First-principles data

formula & symmetry & system & functional & result & measured \\
\hline
iron silicide (FeSi) & P6$_{3}$/mmc & starting from the NiAs-type structure & MACE-MPA-0 (machine-learned potential) & relative energy E$_{rel}$ (reference: P213 structure) 137.2 meV atom⁻¹ & - \\
TaZrCN & P3m1 & -1.2% uniaxial strain along [1-100] & DFT-PBEsol & N(E) within ~0.2 eV of E$_{F}$ 0.707 states/eV per atom; mean Fermi speed 3.009 10⁵ m/s; energy difference ΔE with respect to the unstrained lattice 2.163 meV atom⁻¹; stress along the uniaxial loading direction (positive for tension) -4.926 GPa & - \\
ordered Ge$_{0.125}$Si$_{0.875}$C & P3m1 & -1% axial strain in the [0001] direction & PBE0@PBE & calculated E$_{gap}$ 3.59 eV & - \\
lutetium tantalum oxide (LuTaO$_{4}$) & Pc & - & r2SCAN+rVV10 & cell volume per atom 12.0 A^3/atom & LuTaO4 (P2/c): volume 11.92 Å³/atom (diffraction) \\